formula, symmetry, experiment, functional, mean atomic volume [Å^3/atom]
Si₂O(PO₄)₂, C2/m, -, r2SCAN, 14.1
Li₂CuAl₂, I4₁/amd, -, PBEsol, 15.7
TaRhGe, Pnma, -, r2SCAN, 15.2
Ba2MgCl6, Fm-3m, -, r2SCAN, 25.6
Cs₂SnP₂, Ibam, -, r²SCAN+rVV10, 36.6
MoCoNi₂, I4/mmm, -, PBEsol, 11.3
NaLi₂Sb, R3m, -, r2SCAN, 20.4
Na3Hg6Sn4F23, P1, -, r2SCAN, 16.8
CaPbBr₄, Fdd2, -, optB86b-vdW, 34.2
TiO₂ (titanium dioxide), Fd3̄m, TiO2 (P42/mnm): volume = 10.38 Å³/atom (diffraction), r2SCAN, 24.2
ZrTiGe, P4/nmm, -, r2SCAN, 18.2
NaLi₂TaSe₄, I4̄2m, -, r2SCAN, 27.0